First-principles data

Task: estimate the revPBE+D3 result for covellite CuS.
Answer: net magnetic moment μ 0.00 μB/atom

Task: estimate the DFT (r2SCAN) result for EuB6 (Pm-3m).
Answer: net magnetic moment μ 0.98 μB/atom
In experiments on it, the saturation moment per atom is 1 μB (cubic hexaboride).

Task: estimate the r2SCAN+D3 result for spinel CdFe2O4 (Fd-3m) (remark: in its own antiferromagnetic order).
Answer: net magnetic moment μ 0.00 μB/atom

Task: estimate the r2SCAN+rVV10 result for C15 Fe2Zr.
Answer: net magnetic moment μ 1.18 μB/atom
In experiments on it, the net moment is 1.05 μB/atom (at 4.2 K).

Q: What does r2SCAN+D4 give for Ta (Im-3m)?
A: The net magnetic moment μ is 0.00 μB/atom.

Q: What does DFT-PBE give for orthorhombic VCuLiO4 (Imma) (remark: in its own antiferromagnetic order)?
A: The net magnetic moment μ is 0.00 μB/atom.
As measured, it has a saturation moment per atom of 0.1643 μB (single crystal, in a saturating field, along c, 1.3 K, pulsed-field magnetisation).

Q: What does DFT-PBEsol give for trigonal Zn2EuP2 (P-3m1)?
A: The net magnetic moment μ is 1.40 μB/atom.
Experiment gives Zn2EuP2 (P-3m1) a saturation moment per atom of 1.4 μB (trigonal anti-La2O3 (CaAl2Si2) type, single crystal, in a saturating field, magnetisation versus field).

Task: estimate the HSE06+D3 result for K2EuSiSe5 (P21/c).
Answer: net magnetic moment μ 0.78 μB/atom